Simulation summary

Formula, Symmetry, System, Functional, Remark, Result, measured
Cd4Te3Se, Amm2, -, RS-DDH, -, theoretical band-gap energy 1.41 eV, -
AgPt2Zn2Ga2, R-3m, -, PET-MAD-S 1.6 (machine-learned potential), -, Hill shear modulus 34.85 GPa; E_Hill 94.42 GPa; elastic constant C11 192.7 GPa; elastic constant C12 106.8 GPa; elastic constant C13 66.00 GPa; elastic constant C33 139.9 GPa, -
RuIrNiAl3, P4mm, -, DFT-r2SCAN, -, intrinsic resistivity at 300 K 7.7 μΩ·cm, -
KN3 (potassium azide), R-3m, -, PET-MAD-S 1.6 (machine-learned potential), -, E_f -0.23 eV/atom, KN3 (I4/mcm): formation enthalpy -1.4 kJ/mol (298 K)
BiScO3 (bismuth scandium oxide), R3c, -, DFT-r2SCAN, -, V/N 13.8 A^3/atom, BiScO3 (C2): volume 13.73 Å³/atom (diffraction)
MnFe2, Cmcm, -, DFT-r2SCAN, -, d_max from Mn to its first coordination shell 2.458 Å, -
MgAg2SnSe4, I-42m, biaxially strained by -0.5% in the (100) plane, DFT-PBEsol, -, min. optical phonon freq. at Γ (imag. as negative) 29.98 cm-1, -
ordered AlAs0.5Sb0.5, P-4m2, -0.5% axial strain in the [110] direction, MS2, -, strain-induced change in total energy 0.142 meV per atom; tension-positive uniaxial stress -0.343 GPa, -
Ba2AlNbO6, Fm-3m, -, HSEsol, -, theoretical smallest direct gap 4.624 eV, -
ScPS2Se2, C2, -, PET-OMat-S+D3(BJ) (machine-learned potential), -, E_f -0.80 eV/atom, -
SnSi4Ge2C, Cm, -, DFT-PBEsol, without LO-TO splitting, highest phonon wavenumber at q = 0 (without LO–TO splitting) 719 cm-1, -
CaCu2SiS4, I-42m, -, r2SCAN+D4, -, static dielectric constant κ 9.9, -
AlB2P3, P3m1, -, HISS, -, theoretical band-gap energy 1.15 eV, -
TaAs2, P6422, -, DFT-HSE06, -, compression modulus 162 GPa, -
ScInN2, I41/amd, +1.5% biaxial strain in the (001) plane, DFT-HSE06, -, theoretical smallest direct gap 2.817 eV, -
Ta6Ge2P, P-62m, -, DFT-PBEsol, -, elastic constant C33 313.2 GPa; elastic constant C44 117.2 GPa; ν_H 0.321; longitudinal wave speed c_L in a polycrystal 4.853 km s⁻¹; transverse elastic wave velocity in the polycrystal 2.491 km s⁻¹; Debye temperature from elastic constants 329.1 K, -
ordered Ge0.75Si0.25, P-4m2, 4 GPa, PET-OMat-S (machine-learned potential), -, directionally averaged lattice thermal conductivity κ_L at 300 K 52.32 W m⁻¹ K⁻¹; lattice thermal conductivity perpendicular to the c axis at 300 K 53.95 W m⁻¹ K⁻¹; lattice thermal conductivity κ_L along c at 300 K 49.07 W m⁻¹ K⁻¹; Tr(κ_L)/3 at 300 K with zero isotopic mass variance 59.09 W m⁻¹ K⁻¹, -
Sr6AlFeO2, Fm-3m, "[111] axis strained by -1.5%, remaining dimensions unchanged", MACE-MPA-0 (machine-learned potential), -, strain-induced change in total energy 1.582 meV per atom; tension-positive uniaxial stress -1.204 GPa, -
BaSrCa2Bi2O, I4mm, -, DFT-r2SCAN, -, effective mass of electrons 0.19 m_0, -
ordered Cs2AuP0.5Sb0.5, Amm2, -, DFT-PBEsol, -, compression modulus 17 GPa, -
MgZn2Se3, Imm2, -, DFT-PBEsol, -, static dielectric constant κ 9.2, -
WTa2Al, P42/mmc, -, PET-OMAD-S (machine-learned potential), -, E_f -0.11 eV/atom, -
δ′-niobium mononitride, P6_3/mmc, -, DFT-PBEsol, -, elastic constant C13 181.8 GPa; elastic constant C33 662.5 GPa; elastic constant C44 213.6 GPa; ν_H 0.244; longitudinal wave speed c_L in a polycrystal 8.566 km s⁻¹; transverse elastic wave velocity in the polycrystal 4.983 km s⁻¹, "NbN (hexagonal epsilon-NbN, P63/mmc): Poisson's ratio 0.272 (ceramic, 300 K, ultrasonic interferometry), longitudinal speed of sound 8.77 km/s (ceramic, 300 K, ultrasonic interferometry), transverse speed of sound 4.91 km/s (ceramic, 300 K, ultrasonic interferometry)"
PtSnS2Te2, P3m1, -, rVV10, doubtful: it relaxed to a cell whose proportions differ from the given one's by over 8%, compression modulus 43 GPa, -